compound & space group & case & method & remark & result & lab value \\
\hline
ZrZn2Al & P4/mmm & on the lattice of ZrZn2Ga & revPBE & - & DOS within ~0.2 eV of E$_{F}$ 0.333 states/eV per atom; mean Fermi velocity ⟨v$_{F}$⟩ 6.008 10⁵ m/s & - \\
ZnGeN2 & R3m & - & DFT-PBE & without LO-TO splitting & ω$_{max}$(Γ) 741 1/cm & ZnGeN2 (Pna21): highest zone-centre phonon 785.9 cm⁻¹ (single crystal, polarized micro-Raman) \\
In$_{2}$GaP$_{3}$ & Imm2 & +2.25% [010]/[001] shear strain & MACE-MPA-0 (machine-learned potential) & - & lowest zone-centre optic mode frequency (negative when imaginary) 73.90 1/cm & - \\
MgZnO2 & P3m1 & -3% uniaxial strain along [11-20] & DFT-PBEsol & - & unit-cell parameter a 3.272 Å; lattice constant c 5.179 Å; ρ$_{calc}$ 4.300 g/cm3; mean nearest-neighbor separation 1.966 Å; min. Zn–1NN distance 1.976 Å; d$_{max}$ from Zn to its first coordination shell 1.978 Å & - \\
CrVO4-type PVO$_{4}$ & Cmcm & - & PW91 & not the ground state & largest atomic spin magnetic moment 1.910 Bohr magnetons & ordered moment 0.8 μB (for V, 2 K, neutron powder diffraction) \\
ordered Sn$_{0.5}$Ge$_{0.4}$Si$_{0.1}$ & Cm & uniaxial strain ∥ [010]: +1% & DFT-PBEsol & - & DOS within ~0.2 eV of E$_{F}$ 0.074 states/eV per atom; E$_{strain}$ 0.573 meV/atom; uniaxial stress σ (positive in tension) 0.726 GPa & - \\
ordered K$_{0.5}$Li$_{0.5}$NbO$_{3}$ & R3m & (0001) in-plane biaxial strain of +1.6% & DFT-PBE & - & theoretical smallest direct gap 2.095 eV & - \\
ordered InSe$_{0.75}$S$_{0.25}$ & P3m1 & - & PET-MAD-S 1.6+D3(BJ) (machine-learned potential) & - & bulk modulus B 30 GPa & - \\